First-principles data

PET-OMat-S (machine-learned potential) predicts that K3SbBr6 in Fm-3m has an atomic volume of 42 Å³/atom.

r2SCAN gives In₅GaAlN₇ (indium gallium aluminum nitride) in R3m, No. 160 an atomic volume of 12 Å³/atom.

PBEsol gives InAl₄AsPSb₃ in P1, No. 1 (ordered P1 structure with 60% unlike-atom pairs) an atomic volume of 27 Å³/atom.

GFN1-xTB (tight binding) gives SnGeSi4N8 in I-4 an atomic volume of 11 Å³/atom.

PBEsol gives intermetallic Ir₃Pt in I4/mmm, No. 139 an atomic volume of 14 Å³/atom.

PET-OMat-S (machine-learned potential) gives ordered Hf₀.₂₅Zr₀.₇₅O₂ in I4̄2m, No. 121 (-0.75% (100) biaxial strain) an atomic volume of 11 Å³/atom.

MACE-MPA-0 (machine-learned potential) gives anatase-type ZrO₂ an atomic volume of 15 Å³/atom. In experiments on ZrO2 (P21/c), the volume is 11.73 Å³/atom (298 K, diffraction).

PBEsol predicts that β-brass (CuZn) (-1.5% (111) biaxial strain) has an atomic volume of 12 Å³/atom. When unstrained CuZn (Pm-3m) is measured, the volume is 12.77 Å³/atom (diffraction).

rev-vdW-DF2 predicts that NbW₃S₅Te₃ in P3m1, No. 156 (-1.5% (0001) biaxial strain) has an atomic volume of 20 Å³/atom.

PBEsol gives intermetallic FeCo₃Ni₃ in P6₃/m, No. 176 (-3.6% (0001) biaxial strain) an atomic volume of 10 Å³/atom.

r2SCAN+SOC gives Li3In in I4/mmm an atomic volume of 18 Å³/atom.

rev-vdW-DF2 gives A7 P (-2% (0001) biaxial strain) an atomic volume of 16 Å³/atom. In the lab, unstrained P (Cmce) shows a volume of 19.03 Å³/atom (293 K, diffraction).